Simulation summary

* BiSbO<sub>4</sub> in P2<sub>1</sub>/c, -4.5% biaxial strain parallel to (001): DFT-PBEsol average volume per atom 14.2 A^3/atom; vs expt.: unstrained BiSbO4 (C2/c): volume 12.86 Å³/atom (293 K, diffraction)